Formula	Symmetry	Functional	Remark	Total magnetic moment per atom [μB per atom]	experimental value
BaThSc$_2$Ge$_2$N	P4/nmm, No. 129	r2SCAN	-	0.00	-
Rb$_2$GdThO$_3$N	Pm, No. 6	r2SCAN+rVV10	-	0.00	-
Pd$_5$AuSn$_2$	P4/mmm, No. 123	PBEsol	-	0.00	-
Ti$_2$Re$_2$AlC$_3$	P6$_3$/mmc, No. 194	r2SCAN	the magnetic order is undecided	0.05	-
gallium iron oxide (FeGaO$_3$)	C2/m, No. 12	r2SCAN+U	-	0.00	FeGaO3 (orthorhombic Pc2_1n, Pna21): saturation moment per atom 0.09 μB (ceramic, 5 K, vibrating sample magnetometry)
ZnAlReO$_3$N	P$\bar{4}$m2, No. 115	r2SCAN	-	0.00	-
BaBiO$_2$(IO$_3$)	Cmc2$_1$, No. 36	HSE06	-	0.00	-
RaAcS$_2$	I4$_1$/amd, No. 141	r2SCAN	-	0.00	-
NiHf(BO$_3$)$_2$	C2/c, No. 15	r2SCAN+U	-	0.00	-
CsPt$_8$Si$_8$	P4/m, No. 83	r2SCAN	-	0.00	-
Ga2Nb3O8	P63mc	r2SCAN	the magnetic order is undecided	0.08	-
ThPd$_2$Si$_2$	I4/mmm, No. 139	r2SCAN	-	0.00	-